- cubic CsH₃Zn (No. 221): LAK atomic volume 14.5 Å3/atom
- tetragonal AgCu₂I₄ (No. 111), at 1 gigapascals: DFT (PBEsol) atomic volume 29.6 Å3/atom
- HfTaV2O8 (C2/m): DFT (PBEsol) atomic volume 11.0 Å3/atom
- orthorhombic O₃SrZr (No. 62), +2% isotropic strain within the (100) plane: DFT (PBEsol) atomic volume 14.0 Å3/atom; vs observed: unstrained O3SrZr (Pnma): volume 13.79 Å³/atom (diffraction)
- orthorhombic BeSe₂ (No. 58), at 4 gigapascals: PBE0 atomic volume 16.7 Å3/atom
- cubic Hg₃Sb₄Sc₂ (No. 215), ε_[110] = +1.2%, uniaxial: DFT (r2SCAN) atomic volume 32.0 Å3/atom
- monoclinic CdLi₂S₂SiTe₂ (No. 5): WC atomic volume 24.6 Å3/atom
- tetragonal Cu₂Ni₅Ti (No. 139): MACE-MPA-0 (machine-learned potential) atomic volume 11.7 Å3/atom
- IrCu5 (R32), -2.25% biaxial strain in the (10-10) plane: DFT (PBEsol) atomic volume 11.7 Å3/atom
- rhombohedral CrMn₂O₆Zn (No. 146), -0.75% isotropic strain within the (0001) plane: DFT (r2SCAN) atomic volume 9.7 Å3/atom
- FeSi5 (I4/mcm), -2% biaxial strain in the (001) plane: hybrid DFT (HSE06) atomic volume 12.4 Å3/atom
- monoclinic IrO₆Sr₂Zr (No. 12): DFT (r2SCAN) atomic volume 13.1 Å3/atom
- trigonal Al₄As₃Ga₄Sb₅ (No. 156): optPBE-vdW atomic volume 27.9 Å3/atom
- orthorhombic CdPb₂Sn₄Te₈Zn (No. 69): PET-MAD-S 1.6 (machine-learned potential) atomic volume 31.4 Å3/atom
- In3Al2P3Sb2 (Imm2), +1% uniaxial strain along [100]: DFT (r2SCAN) atomic volume 27.0 Å3/atom
- Zr4Ni5Pt3Sn4 (P-43m): DFT (PBEsol) atomic volume 16.3 Å3/atom